{"formula": "Ca1 O6 P1 Pd1", "sg": "P312, no. 149", "case": "(0001) in-plane biaxial strain of -1.2%", "xc": "HISS", "remark": "doubtful: the average over energy may be far from the value at the Fermi level itself, and can even change the other way", "density of states within about 0.2 eV of the Fermi energy [states/eV per atom]": 0.462}
{"formula": "Co1 Ga1 La1 Si1", "sg": "Cmcm, no. 63", "xc": "PBEsol", "density of states within about 0.2 eV of the Fermi energy [states/eV per atom]": 0.856, "arithmetic mean of the Voigt and Reuss shear moduli [GPa]": 30.82, "aggregate Young's modulus Y (VRH) [GPa]": 84.16, "ν (Hill average)": 0.365, "isotropic aggregate V_P [km s⁻¹]": 4.642, "transverse elastic wave velocity in the polycrystal [km s⁻¹]": 2.138}
{"formula": "Cu6 In2 Sb1 Sn1", "sg": "P-6m2, no. 187", "xc": "r²SCAN", "formation energy [eV atom⁻¹]": 0.09}
{"formula": "Mg1 Pb5 S3 Se3", "sg": "P4/mmm, no. 123", "xc": "PBEsol", "arithmetic mean of the Voigt and Reuss shear moduli [GPa]": 28.49, "aggregate Young's modulus Y (VRH) [GPa]": 72.87, "elastic stiffness coefficient c11 [GPa]": 97.03, "elastic stiffness coefficient c12 [GPa]": 56.62, "elastic stiffness coefficient c13 [GPa]": 14.76}
{"formula": "Cl6 Cs1 In1 Pb1", "sg": "P312, no. 149", "case": "(0001) in-plane biaxial strain of -1.5%", "xc": "HSE06", "(0001) out-of-plane strain [%]": 2.215}
{"formula": "Mn6GaGe", "sg": "P4/mmm", "case": "+1% biaxial strain in the (100) plane", "xc": "PBEsol", "magnetic moment [μ_B/atom]": 0.27}
{"formula": "Cr1 O2 Zn1", "sg": "R-3m, no. 166", "case": "cell parameters taken from MoZnO2", "xc": "r²SCAN", "density of states within about 0.2 eV of the Fermi energy [states/eV per atom]": 0.417, "average Fermi velocity [10⁵ m/s]": 3.047, "spin polarization near E_F [%]": 73.03, "largest on-site spin moment [μ_B]": 2.508}
{"formula": "Be4 Cd1 S3 Te2", "sg": "Imm2, no. 44", "xc": "HSE06", "volume [Å^3/atom]": 19.3}
{"formula": "Fe3 Gd4 Mn1 Si4", "sg": "I-42m, no. 121", "xc": "MS1", "remark": "doubtful", "magnetic moment [μ_B/atom]": 2.68}
{"formula": "Ba3 Fe3 O14 Si2 Ta1", "sg": "P321, no. 150", "case": "up-up-down spin configuration", "xc": "PBEsol+U", "magnetic moment [μ_B/atom]": 0.22}
{"formula": "Ir1 Ru8", "sg": "I4/mmm, no. 139", "case": "cell parameters taken from IrCu8", "xc": "r²SCAN", "nearest-neighbor distance averaged over all atoms [Å]": 2.535, "mean bond length between the Ru site and its 12 nearest neighbours [Å]": 2.559}
{"formula": "SrV2MoO8", "sg": "C2/m", "case": "-1.5% biaxial strain in the (010) plane", "xc": "PBEsol+DMFT", "computed bandgap [eV]": 0.00}
{"formula": "Al4 Ir1 Ni2 Ru1", "sg": "Pmm2, no. 25", "xc": "WC", "remark": "doubtful: it includes the strain energy of another functional's geometry", "formation energy [eV atom⁻¹]": -0.74}
{"formula": "PrMo2Si2C", "sg": "P4/mmm", "case": "-2.25% biaxial strain in the (001) plane", "xc": "MACE-MPA-0 (machine-learned potential)", "volume [Å^3/atom]": 16.0, "observed": "unstrained PrMo2Si2C (P4/mmm): volume = 16.01 Å³/atom (295 K, diffraction)"}
{"formula": "Mo1 O6 W1", "case": "freestanding sheet, biaxial in-plane strain ε = -0.8%", "xc": "GLLB-SC", "m_h* (harmonic average over directions) [m₀]": 1.256}
{"formula": "In7P2As3Sb2", "sg": "R3m", "case": "+1.5% uniaxial strain along [0001]", "xc": "PBEsol", "volume [Å^3/atom]": 29.4}